Simulation summary

Within DFT-r2SCAN, L12 ScIn3 is found to have an average DOS within approximately ±0.2 eV of the Fermi level of 0.484 states/eV per atom.
Within GFN1-xTB (tight binding), TaMo3S4Se4 [P3m1, #156] (remark: doubtful: it relaxed to a cell whose proportions differ from the given one's by over 8%) is found to have a volume per atom of 18.6 Å³ per atom.
Within DFT-PBEsol, orthorhombic PVO4 [Cmcm, #63] ((001) in-plane biaxial strain of -0.75%) is found to have an average DOS within approximately ±0.4 eV of the Fermi level of 0.448 states/eV per atom, a spin polarization P close to the Fermi level of 99.98 %, a largest on-site spin moment of 1.870 μ_B, an E_strain of 0.922 meV/atom and an average in-plane stress (σxx + σyy)/2 (tensile > 0) of -1.783 GPa. Experimentally, PVO4 (Cmcm) has an ordered moment of 0.8 μB (for V, at 2 K, by neutron diffraction, on a powder).
MoRu [P-6m2, #187] (pressurized to 2.5 GPa) was studied in DFT-r2SCAN, where its relative change in volume ΔV/V0 equals -0.838 %.
Within r2SCAN+rVV10, GeSi3C6 [R3m, #160] is found to have an average DOS within approximately ±0.2 eV of the Fermi level of 0.157 states/eV per atom.
Within LAK, Mo3TlTe3 [P63/m] (-1.5% biaxial strain in the (10-10) plane) is found to have an E_strain of 4.886 meV/atom and an average in-plane stress (σxx + σyy)/2 (tensile > 0) of -1.751 GPa.
AlNO4 [P21, #4] was studied in MACE-MPA-0 (machine-learned potential), where its lowest zone-center optical phonon frequency (negative if imaginary) equals 55.51 cm⁻¹.
Within HSE06@PBE, Mo4Se3Te5 [P3m1] is found to have a calculated electronic band gap of 0.91 eV.
Within SevenNet-l3i5+D3(BJ) (machine-learned potential), SnGeSb4Te8 [P1, #1] is found to have an enthalpy of formation of -0.08 eV/atom.
Within revPBE, CdHgZnTe3 [Imm2, #44] is found to have a calculated minimum direct energy gap of 0.276 eV.
LaB6 [Pm-3m, #221] (constrained to the EuB6 lattice) was studied in DFT-r2SCAN, where its average DOS within approximately ±0.2 eV of the Fermi level equals 0.125 states/eV per atom.
Within DFT-r2SCAN, LaAs [F-43m] (at 1 GPa) (remark: doubtful: it includes the strain energy of another functional's geometry) is found to have an enthalpy difference with respect to the B1 phase of 563.9 meV/atom.